Simulation summary

According to PBEsol, MgGa$_{2}$SnN$_{4}$ in Pm (remark: doubtful) has a hole effective mass (harmonic mean over directions) of 0.497 m₀.
At the PBE level, a freestanding sheet of CrCoS$_{2}$Br$_{2}$ shows a mean nearest-neighbour (NN) spacing of 2.342 Å, a thickness d from the bottommost to the topmost atom of 5.558 Å, a cell length a of 5.736 Å, a cell length b of 5.741 Å, a mean nearest-neighbour (NN) distance of chromium for a coordination number of 6 of 2.422 Å and a mean nearest-neighbour (NN) distance of cobalt for a coordination number of 6 of 2.331 Å.
At the rev-vdW-DF2 level, the (11$\bar{2}$0) surface plane of Pb$_{3}$S$_{2}$Se in P$\bar{3}$m1 (6.3 Å thick film) shows a work function φ of 4.17 eV.
At the r²SCAN level, C on the P site (C$_{P}$) in BaMn$_{2}$P$_{2}$ in I4/mmm (site fraction 1/10) (remark: doubtful: it includes the strain energy of another functional's geometry) shows a ΔE$_{sub}$ of 2.09 eV.
At the PBE+D3(BJ) level, a freestanding sheet of ordered Hf$_{0.5}$Zr$_{0.5}$NCl in C2/m (2-layer stack) shows an ionization potential (IP) of 6.58 eV.
At the PBEsol level, CsTlClI in P4mm (remark: doubtful) shows a hole effective mass (harmonic mean over directions) of 0.420 m₀.
At the r²SCAN level, the (001) surface of rock-salt YbS in Fm-3m (8.5 Å film) (remark: 4f levels left out) shows an electron affinity (EA) of 2.30 eV.
At the PBEsol level, Sn2SeS in P4/mmm (remark: doubtful: the cell and its end members may not have kept one structure) shows a mixing enthalpy with respect to Fm$\bar{3}$m SnSe and Fm$\bar{3}$m SnS of 14.10 meV/atom.
At the LDA level, the (001) surface plane of tetragonal SrMoO$_{4}$ (9.1 Å thick film) shows an electron affinity (EA) of 3.68 eV.
At the LDA level, the (10$\bar{1}$0) surface plane of LiAuSn$_{2}$ in P$\bar{3}$m1 (7.4 Å thick film) shows a mean nearest-neighbour (NN) spacing of 2.667 Å, a separation of the film's two opposite outermost atomic planes of 5.923 Å and a minimum distance between any two atoms of 2.643 Å.
According to PBE, Bi on the Ge site (Bi$_{Ge}$) in Si$_{2}$CGe in P3m1 (site fraction 1/9) has a density of states N(E) averaged over approximately E$_{F}$ ± 0.4 eV of 0.265 states/eV per atom.
According to r²SCAN, Na$_{4}$Li$_{2}$MnBrCl$_{7}$ in Pmm2 (two dopants in close proximity) has a calculated widest DOS gap near the Fermi level E$_{F}$ of 3.687 eV and a calculated ε(lowest unoccupied) − ε(highest occupied) of 3.687 eV.
According to r²SCAN+rVV10, a substitutional N dopant (N$_{C}$) in C in Fmmm (site fraction 1/64) has a cell length a of 2.453 Å, a cell length b of 4.248 Å and an average distance from the impurity site to the 3 nearest atoms of 1.404 Å.
According to SevenNet-0 (machine-learned potential), PbFe$_{2}$S$_{3}$ in Cmcm (remark: doubtful: it relaxed to a cell whose proportions differ from the given one's by over 8%) has a Debye temperature from elastic constants of 177.6 K.
At the r²SCAN+D3(BJ) level, a freestanding sheet of 2H-LaBr$_{2}$ (2-layer stack) shows a work function φ of 4.10 eV.
According to PBEsol, Co$_{3}$Al$_{4}$ in Cm has a minimum distance between any two atoms of 2.371 Å.
According to MACE-MPA-0 (machine-learned potential), ordered PbZr$_{0.5}$Hf$_{0.25}$Ti$_{0.25}$O$_{3}$ in Amm2 has an average volume per atom of 14.6 Å3/atom.
According to PBE, MgZnO2 in Cm (under -2% of biaxial strain in the (10-10) plane) has a cell length a of 5.831 Å, a cell length b of 3.234 Å and a lattice constant c of 5.103 Å.
According to LDA, FeCo$_{4}$ in C2/m has a magnetization M of 1.82 μB/atom. In the lab, Fe0.2Co0.8 (alloy) shows a saturation moment per atom of 1.95 μB.
According to r²SCAN, the (110) surface plane of GeS$_{2}$-II (13.8 Å thick film) has a calculated electronic band gap of 2.33 eV. When bulk GeS2 (amorphous) is measured, the optical gap is 3.2 eV (298 K, approximate).
According to SevenNet-0 (machine-learned potential), ordered Ge$_{0.5}$Si$_{0.5}$O$_{2}$ in C222$_{1}$ has an average volume per atom of 15.4 Å3/atom.
According to PBEsol, a substitutional Ni dopant (Ni$_{Ir}$) in hcp Ir in P6$_{3}$/mmc (site fraction 1/36) has a cell length a of 2.716 Å, a lattice constant c of 4.400 Å, an average distance from the impurity site to the 12 nearest atoms of 2.694 Å and a per-atom volume change ΔV/V$_{0}$ of -0.625 %.
At the r²SCAN level, CuAu-I-type PtMn (remark: not the ground state) shows an average volume per atom of 15.0 Å3/atom. Experiment gives it a volume of 14.66 Å³/atom (diffraction).
At the PBEsol level, a neutral Zr vacancy (site 2 of 2) in HfZr3O8 in I-42m (24-atom cell) shows an average outward breathing displacement of the defect's nearest neighbours of 0.220 Å and a maximum host-atom displacement Δr$_{max}$ of 0.293 Å.
At the MACE-MPA-0 (machine-learned potential) level, Y$_{2}$PBr$_{2}$Cl in P4/mmm shows an average volume per atom of 29.3 Å3/atom.
According to SevenNet-0 (machine-learned potential), the (110) surface plane of MnCo$_{2}$Ni in Pmm2 (8.2 Å thick film) has a surface formation energy of 1.41 J/m2.
According to SevenNet-0 (machine-learned potential), LaSiGeNbO$_{8}$ in I$\bar{4}$m2 has an average volume per atom of 12.6 Å3/atom.
According to r²SCAN+D3(BJ), monoclinic CuF$_{2}$ in P2$_{1}$/c has a density of states N(E) averaged over approximately E$_{F}$ ± 0.2 eV of 0.727 states/eV per atom.
At the PBE level, the (100) surface plane of CaSb$_{2}$ in Cmcm (9.1 Å thick film) shows a work function φ of 3.63 eV.
According to PBE+rVV10L, the (100) surface plane of GaAl$_{5}$ in C2/m (12.0 Å thick film) (remark: doubtful: it includes the strain energy of another functional's geometry) has a surface formation energy of 1.07 J/m2.
According to optB88-vdW, a neutral Li interstitial (Li$_{i}$) in Ga$_{2}$NP in R3m (28-atom cell, chemical potentials of the pure elements) (remark: doubtful: it includes the strain energy of another functional's geometry) has a defect formation energy of 0.52 eV.
According to r²SCAN, the (100) surface plane of Y$_{2}$Ni$_{2}$Ge in Immm (6.1 Å thick film) has a mean nearest-neighbour (NN) spacing of 2.550 Å, a separation of the film's two opposite outermost atomic planes of 4.169 Å and a minimum distance between any two atoms of 2.316 Å.